Computed values

tetragonal ordered Ba0.5Sr0.5TiO3 (I4mm, #107) (ε_biax = -1% in the (100) plane) was studied in optB88-vdW, where its computed min. direct gap equals 1.821 eV. As measured, Ba0.5Sr0.5TiO3 (alloy, Pm-3m) has a smallest direct gap of 3.96 eV (film, optical transmittance). Within GGA-PBEsol, cubic Au (Fm-3m, #225) (at a pressure of 5 GPa) is found to have a mean density of states in a window of roughly ±0.2 eV centred on EF of 0.279 states/eV per atom, an average electron speed at the Fermi level of 13.48 10⁵ m/s and a Tm of 1355 K. Measurements on Au (ccp, Fm-3m) at ambient pressure find a melting point of 1063 °C. L10 AgAu (ε_biax = -0.5% in the (100) plane) was studied in GGA-PBEsol, where its mean density of states in a window of roughly ±0.2 eV centred on EF equals 0.238 states/eV per atom, its average electron speed at the Fermi level equals 11.57 10⁵ m/s, its strain energy per atom equals 0.644 meV atom⁻¹ and its average in-plane stress (σxx + σyy)/2 (tensile > 0) equals -1.174 GPa. Within GGA-PBE, orthorhombic BiCu3S3 (P212121, #19) (ε_biax = -3.6% in the (100) plane) is found to have a directionally averaged hole effective mass (harmonic mean) of 0.658 m0, a strain energy per atom of 9.350 meV atom⁻¹ and an average in-plane stress (σxx + σyy)/2 (tensile > 0) of -2.061 GPa. tetragonal Ag5V4 (I4/mmm, #139) was studied in GGA-PBEsol, where its mean atomic volume equals 15.4 Å^3/atom. Within WC, cubic InFeCo2 (Fm-3m, #225) (lattice parameters set to Co2FeAl values) is found to have an average electron speed at the Fermi level of 5.331 10⁵ m/s and a largest local spin magnetic moment μ_spin of 2.701 Bohr magnetons. BiSb3Te6 (R3m) was studied in LDA, where its mean atomic volume equals 31.4 Å^3/atom. orthorhombic ordered Sc0.4In0.2Al0.4N (Immm, #71) (uniaxially strained by +3% along [100]) was studied in r²SCAN, where its directionally averaged hole effective mass (harmonic mean) equals 0.590 m0, its strain energy per atom equals 11.38 meV atom⁻¹ and its σ (uniaxial, tension positive) equals 11.43 GPa. Within PBE+D3(BJ), TiMoSSe3 (P3m1) is found to have a mean density of states in a window of roughly ±0.2 eV centred on EF of 0.206 states/eV per atom. Within GGA-PBE, a two-dimensional crystal of MoTe2 is found to have an average in-plane Young's modulus Y2D of 76.49 N/m. GaAlAs2 (P3m1) was studied in GGA-PBEsol, where its mean atomic volume equals 22.8 Å^3/atom. willemite-II Si3N4 (I-43d, #220) was studied in GGA-PBE, where its bulk modulus B equals 251 GPa. Experimentally, Si3N4 (P63/m) has a bulk modulus of 270 GPa (equation of state). Within r²SCAN, In2GaAs2Sb (Cm) (+1.6% biaxial strain in the (100) plane) is found to have a longest As bond length in the first coordination shell of 2.679 Å and an out-of-plane strain normal to (100) of -0.922 %. Within LDA, monoclinic ordered Sn0.5625Si0.4375 (Cm, #8) (ε_biax = +3.6% in the (001) plane) is found to have a mean atomic volume of 27.6 Å^3/atom. rock salt InN (Fm-3m, #225) was studied in rev-vdW-DF2, where its Debye temperature ΘD from the average sound velocity equals 482.8 K. Measurements on InN (wurtzite, P63mc) find a Debye temperature of 660 K (calorimetric, calorimetry). Within PET-OMat-S (machine-learned potential), VNbC2 (P-6m2) is found to have a ΔEf of -0.38 eV/atom. Within GGA-PBEsol, tetragonal WGe2 (I4/mmm, #139) (uniaxially strained by -0.75% along [001]) is found to have a mean density of states in a window of roughly ±0.2 eV centred on EF of 0.268 states/eV per atom, an average electron speed at the Fermi level of 4.562 10⁵ m/s, a strain energy per atom of 0.895 meV atom⁻¹ and a σ (uniaxial, tension positive) of -2.671 GPa. Within GGA-PBEsol, In2GaPAs2 (P3m1) (+3% uniaxial strain along [0001]) is found to have a lowest optical-branch frequency at the BZ center (negative for an imaginary mode) of 45.77 cm⁻¹. cubic GaMoTa2 (Fm-3m, #225) was studied in r2SCAN+SOC (remark: doubtful), where its density of states at the Fermi level equals 1.085 states/eV per atom. Within r²SCAN, trigonal AlGa5N6 (P3m1, #156) (ε_biax = -2.4% in the (10-10) plane) is found to have a lowest optical-branch frequency at the BZ center (negative for an imaginary mode) of 79.57 cm⁻¹, an orientationally averaged electronic relative permittivity εr,∞ of 5.082 and a directionally averaged long-wavelength refractive index of 2.254. hexagonal Pt5La (P6/mmm, #191) (shear strain of +5.4% between the [1-100] and [11-20] directions) was studied in WC, where its computed Eg equals 0.00 eV. In the lab, unstrained Pt5La (CaCu5 type, P6/mmm) shows a band gap of 0 eV (a metal, no gap). Within GFN1-xTB (tight binding), hexagonal BAs (P63/mmc, #194) is found to have a lowest optical-branch frequency at the BZ center (negative for an imaginary mode) of -205.0 cm⁻¹. Within r²SCAN, NiSi2 (Fm-3m) (-3% uniaxial strain along [110], other dimensions held) is found to have a mean density of states in a window of roughly ±0.2 eV centred on EF of 0.270 states/eV per atom and an average electron speed at the Fermi level of 6.422 10⁵ m/s. Within PET-MAD-S 1.6 (machine-learned potential), hexagonal V4HfC3 (P63/mmc, #194) (uniaxially strained by +2% along [0001]) is found to have a mean atomic volume of 11.4 Å^3/atom. rhombohedral Sr6Li2SbAsO12 (R-3, #148) ((11-20) in-plane biaxial strain of +1.6%, no out-of-plane cell relaxation) was studied in r2SCAN+SOC (remark: doubtful), where its directionally averaged hole effective mass (harmonic mean) equals 2.231 m0. Within PBE0@PBE, a sheet of SnGeHf2O6 (+0.5% biaxial strain in its plane) is found to have a computed Eg of 5.09 eV. trigonal Ni9Fe2Mn (P-3m1, #164) (uniaxially strained by +0.75% along [1-100]) was studied in GGA-PBEsol, where its mean atomic volume equals 10.7 Å^3/atom. MgZnO2 (P-6m2) (-0.8% uniaxial strain along [0001]) was studied in revPBE+D3(BJ), where its strain energy per atom equals 0.382 meV atom⁻¹ and its σ (uniaxial, tension positive) equals -1.437 GPa. Within GGA-PBEsol, Ru2Co2PdSi10 (R3m) is found to have a ΔEf of -0.43 eV/atom. Within r2SCAN+rVV10, rhombohedral Ni3RuSi4 (R3, #146) is found to have a mean atomic volume of 11.5 Å^3/atom. hexagonal ZrN (P-6m2, #187) was studied in optB86b-vdW, where its mean atomic volume equals 12.3 Å^3/atom. Measurements on ZrN (Fm-3m) find a volume of 11.99 Å³/atom (diffraction). tetragonal BiLiCs2Cl6 (P4/mmm, #123) was studied in HSE06@PBE, where its computed Eg equals 2.05 eV.